First-principles data

With PET-OMat-S+D3(BJ) (machine-learned potential), we obtain for a sheet of Sb2O2ClBr (+4.8% uniaxial strain in its plane, at right angles to a shortest lattice vector, other dimensions held) an energy relative to the unstrained structure of 5.896 meV atom⁻¹ and a uniaxial stress as force per unit width (positive for tension) of 1.407 N/m.

Calculations on NiAu₂Fe (space group P4/mmm) with LAK (remark: not the ground state) yield a D(E) averaged from about 0.2 eV below to about 0.2 eV above E_F of 0.911 states/eV per atom, an average v_F of 3.004 10⁵ m/s, a spin polarisation near the Fermi level of -72.77 % and a maximum atom-resolved spin moment of 3.388 μB.

Calculations on Ti₃YLa₂O₉ (space group P3̄m1) (external pressure of 8 GPa) with DFT (LDA) yield a D(E) averaged from about 0.4 eV below to about 0.4 eV above E_F of 0.378 states/eV per atom.

With DFT-PBEsol, we obtain for CuLaOSe (space group P4/nmm) a cell parameter a of 4.017 Å, a c of 8.643 Å, a ρ_calc of 7.084 g cm⁻³, a nearest-neighbor distance averaged over all atoms of 2.420 Å, a d_min(Cu–first shell) of 2.483 Å and a d_max from Cu to its first coordination shell of 2.483 Å. Experiment gives it a = 4.067, c = 8.801 Å.

With MS2, we obtain for a 2D form of SnNBr an electron affinity χ of 4.92 eV.

Calculations on ordered Sn₀.₅Ge₀.₂₅Si₀.₂₅N (space group Pmc2₁) with PET-OMat-S (machine-learned potential) yield a formation energy per atom of -0.22 eV per atom.

Calculations on ordered Zr₀.₅Ti₀.₅O₂ (space group Pmmn) with DFT-PBE (remark: doubtful) yield a hole effective mass (harmonic mean over directions) of 1.126 m_0.

Calculations on TaWS₂Se₂ (space group Pm) with DFT-PBEsol (remark: doubtful: it includes the strain energy of another functional's geometry) yield a formation energy per atom of -0.86 eV per atom.